Computed values

Zn₄Sb₂Te₃ in #141 by r2SCAN+rVV10 => density ρ 5.69 g/cc, signed distance to the hull of all other phases (positive above) 15 meV per atom, E_coh 2.56 eV per atom
CeTaC2 in Pnma, (001) surface by DFT (r2SCAN) => surface energy per unit area 2.0 J/m2
Sc2Ta2W3Re2 in I4mm, (001) surface by r2SCAN+rVV10 => surface energy per unit area 2.1 J/m2
Ge₂Nb₂O₇ in #4 by DFT (r2SCAN) => density ρ 4.88 g/cc, signed distance to the hull of all other phases (positive above) 125 meV per atom, E_coh 5.89 eV per atom
zirconium in #194 by DFT-PBEsol => atomic volume 22 A^3/atom; vs observed: Zr (Im-3m): volume 23.72 Å³/atom (diffraction)
SnPbCa₂Si₂O₁₀ in #2 by hybrid DFT (HSE06) => calculated VBM–CBM gap 4.0 eV
CaSrKNF₂ in #11 by DFT (r2SCAN) => density ρ 3.44 g/cc, signed distance to the hull of all other phases (positive above) 19 meV per atom, E_coh 4.29 eV per atom
ZrFeF₆ in #71 by r2SCAN+U => formation energy per atom -3.5 eV per atom
anti-bixbyite magnesium arsenide by r2SCAN+rVV10 => density ρ 3.16 g/cc, signed distance to the hull of all other phases (positive above) -205 meV per atom, E_coh 3.09 eV per atom; vs observed: density 3.148 g/cm³ (cubic, 298 K)
PdHg₇Ag₁₆Ge₈S₃₂ in #1 by r2SCANh => calculated band gap with SOC 1.58 eV, density ρ 5.50 g/cc, signed distance to the hull of all other phases (positive above) 20 meV per atom
Zn₇Fe₂₄Ti in #8 by DFT (r2SCAN) => incompressibility 146 GPa
Sc10RuRhPd6CuHg in P4/nmm by DFT (r2SCAN) => largest local moment 0.41 Bohr magnetons, saturation magnetization 0.02 T, magnitude of the spin polarization at the Fermi level 2 %, ferromagnetic stabilization energy relative to the lowest competing magnetic order 8 meV per magnetic atom